Calculated properties

| Compound | Space group | Theory | Remark | Result | measured |
|---|---|---|---|---|---|
| NaCaYF6 | #143 | HSE | doubtful | hole mass (harmonic mean over directions) 4.272 m_e | - |
| RbScC2O6 | #148 | LDA | doubtful | hole mass (harmonic mean over directions) 2.578 m_e | - |
| ZnP2 (zinc diphosphide) | #33 | vdW-DF-C09 | - | hole mass (harmonic mean over directions) 0.390 m_e | ZnP2 (P21/c): hole mass = 4.27 m_e (along a, exciton reflectivity and transmission spectra) |
| Mg2ZrTiN4 | #10 | LDA | - | hole mass (harmonic mean over directions) 0.434 m_e | - |
| Au2Al2Se3S | #6 | r²SCAN+D3(BJ) | - | hole mass (harmonic mean over directions) 0.332 m_e; highest zone-centre vibration of the computed cell 470.8 cm⁻¹; energy of mixing from AuAlS2 and AuAlSe2 in the Pccm structure 1.134 meV/atom | - |
| In2Al4P5As | #156 | GGA-PBEsol | - | hole mass (harmonic mean over directions) 0.294 m_e; shear modulus (Hill average) 39.13 GPa; Young's modulus (Hill average) 100.4 GPa; elastic constant C11 136.6 GPa; elastic constant C12 50.90 GPa | - |
| Be2Zn2STe3 | #25 | mBJ | - | hole mass (harmonic mean over directions) 0.397 m_e | - |
| Cs5CuSbAs | R3m | r²SCAN | - | hole mass (harmonic mean over directions) 0.926 m_e; highest zone-centre vibration of the computed cell 257.7 cm⁻¹; energy of mixing from Cs5CuSb2 and Cs5CuAs2 in the R-3m structure 0.077 meV/atom | - |
| LiSrSb | #129 | GGA-PBEsol | doubtful | hole mass (harmonic mean over directions) 0.263 m_e | - |
| CsSrTlI6 | P312 | TASK | doubtful | hole mass (harmonic mean over directions) 2.681 m_e | - |
| MgLaCuP2 | P3m1 | LDA | - | hole mass (harmonic mean over directions) 0.379 m_e; shear modulus (Hill average) 46.89 GPa; Young's modulus (Hill average) 119.7 GPa; elastic constant C11 161.0 GPa; elastic constant C12 50.30 GPa | - |
| Zn6TiO8 | Fm-3m | GGA-PBEsol | - | hole mass (harmonic mean over directions) 0.857 m_e; shear modulus (Hill average) 55.59 GPa; Young's modulus (Hill average) 149.5 GPa; elastic constant C11 215.6 GPa; elastic constant C12 132.2 GPa | - |